When BaAl2HfO6 (P21/c) (at 2.5 GPa) is calculated with HSE06, the calculated band gap is 5.54 eV.

We ran HSE06 on germanium (P4_32_12) ((100) in-plane biaxial strain of +3%) and found that its calculated band gap is 0.71 eV.

When Mg2Sn5S5Se2 (R3m) (-0.8% biaxial strain in the (10-10) plane) is calculated with HSE06, the calculated band gap is 0.00 eV.

We ran HSE06 on orthorhombic perovskite yttrium scandate (+1.5% [100] uniaxial strain, lateral dimensions fixed) and found that its calculated band gap is 6.21 eV. Experiment gives YScO3 (amorphous) a band gap of 6.0 eV (film).

We ran r²SCAN on CuAuBi2Te6 (Cm) and found that its calculated band gap is 0.31 eV.

When PdSeBr (C2/m) is calculated with r2SCAN+rVV10, the calculated band gap is 0.76 eV.

When Ag2Sb2MnSe6 (C2/m) is calculated with PBEsol+DMFT, the calculated band gap is 0.00 eV.

We ran r2SCAN+D3(BJ) on C8H6N2O2Te4 (P-1) (4 GPa) and found that its calculated band gap is 0.00 eV.

When CdI3 (C2) is calculated with TASK, the calculated band gap is 2.51 eV.

We ran HSE06 on Rh2CoBi (I4/mmm) (spiral order, spins rotating in 120° steps) and found that its calculated band gap is 0.00 eV.

We ran HSE06 on Pd3AuIn5Sn3 (Cm) (on the lattice of Cu3AuIn5Sn3) and found that its calculated band gap is 0.00 eV.

When Mn2Pd8Ga (C2/m) is calculated with PBEsol (remark: not the ground state), the calculated band gap is 0.00 eV.

We ran HSE06 on Hf4ZrTi3O4 (Cm) ((010) in-plane biaxial strain of +1.6%) and found that its calculated band gap is 0.00 eV.

When SnSbF5 (P1) is calculated with r2SCAN+rVV10, the calculated band gap is 4.10 eV.

When Cu9Hg2Ge (P4/mmm) (lattice fixed to that of Cu9Zn2Ge) is calculated with HISS, the calculated band gap is 0.00 eV.

We ran TASK on benzene chromium tricarbonyl (P2_1/m) and found that its calculated band gap is 3.84 eV.

We ran HSE06 on MnGa2Al6 (P-62m) (+1% uniaxial strain parallel to [0001]) and found that its calculated band gap is 0.00 eV.

When Ga2AlN2As (P63mc) is calculated with HSEsol, the calculated band gap is 0.00 eV.

When LaRuCrSi2 (I-4m2) is calculated with HSE06, the calculated band gap is 0.00 eV.

We ran HSE06 on monoclinic RbCN (0.5 GPa) and found that its calculated band gap is 6.77 eV.

We ran r2SCAN+D3(BJ) on Ga2SnI6 (R3) and found that its calculated band gap is 2.21 eV.

When ErZrCo2 (Amm2) is calculated with PBEsol+DMFT (remark: 4f levels left out), the calculated band gap is 0.00 eV.

We ran HSE06 on Ir3Zn4 (R-3m) and found that its calculated band gap is 0.00 eV.

We ran ωB97X on Ba2Sc2O5 (Pbam) (6 GPa) and found that its calculated band gap is 9.16 eV.

We ran r²SCAN on Sn3CuNi2 (R-3c) and found that its calculated band gap is 0.00 eV.

We ran PBEsol on naquite (iron monosilicide) (+3% [110] uniaxial strain, lateral dimensions fixed) (remark: doubtful: the gap is so narrow that the bands may be crossed or inverted) and found that its calculated band gap is 0.08 eV. In the lab, unstrained FeSi (B20 cubic chiral, P213) shows a band gap of 0.06 eV (single crystal, electrical resistivity).

When GdNi4In (F-43m) is calculated with MGGAC, the calculated band gap is 0.00 eV.

When scheelite-type BaWO4 (I41/a) (-2.4% uniaxial strain along [001]) is calculated with r²SCAN, the calculated band gap is 5.11 eV.

We ran M06-2X on Zn6STe5 (P3m1) and found that its calculated band gap is 4.01 eV.

When AlSe2 (P-3m1) is calculated with rev-vdW-DF2, the calculated band gap is 0.00 eV.

When Zr3TiSe4 (Fdd2) ((100) in-plane biaxial strain of -0.8%) is calculated with r²SCAN, the calculated band gap is 0.00 eV.

When Pd5In (C2/m) (on the lattice of Pd5Ag) is calculated with HSE06, the calculated band gap is 0.00 eV.